ZrOSe (space group F-43m), with the lattice vectors of ZrOS / TASK / theoretical bandgap energy: 1.70 eV
CaF2-type NiSi2, under 12 GPa pressure / DFT (r2SCAN) / theoretical bandgap energy: 0.00 eV
GaAlB2N4 (space group P1), P1 atomic arrangement with 58% mixed pairs / HSE06@PBE / theoretical bandgap energy: 4.51 eV
InOH (space group Fddd), on the lattice of InOF / r2SCAN+D3(BJ)-ATM / theoretical bandgap energy: 2.48 eV
zinc blende GaP, under 4 GPa pressure / DFT (PBEsol) / theoretical bandgap energy: 1.38 eV [experiment: GaP (zincblende, F-43m) at ambient pressure: band gap 2.25 eV (300 K)]
Ba2ZrSnO6 (space group P4/mmm) / HSE06@PBE / theoretical bandgap energy: 4.63 eV [experiment: BaZr0.5Sn0.5O3 (alloy, Pm-3m): band gap 4.2 eV (UV-vis diffuse reflectance at room temperature)]
Mo2SSe3 (space group P3m1) / PBE+D3(BJ) / theoretical bandgap energy: 0.47 eV
stibiocolumbite (SbNbO4), +1% (001) biaxial strain, out-of-plane dimension fixed / HSE06@PBE / theoretical bandgap energy: 4.10 eV [experiment: unstrained SbNbO4 (Pna21): band gap 3.1 eV (powder, diffuse reflectance)]
Lu2InGaO6 (space group P-3m1) / DFT (PBE) (remark: doubtful) / theoretical bandgap energy: 1.48 eV
Ga3AlN4 (space group Cm), +3% equibiaxial strain in (100) / DFT (LDA) / theoretical bandgap energy: 2.11 eV [experiment: Al0.25Ga0.75N (alloy, amorphous): optical gap 4.1 eV (film, from transmission cutoff near 300 nm, UV-visible transmission)]
tetragonal ZrOS (space group P4/nmm), -1.5% biaxial strain in the (001) plane / DFT (LDA) / theoretical bandgap energy: 0.46 eV
Tl3GeF7 (space group P4/mbm), -0.8% equibiaxial strain in (001) / DFT (r2SCAN) / theoretical bandgap energy: 3.93 eV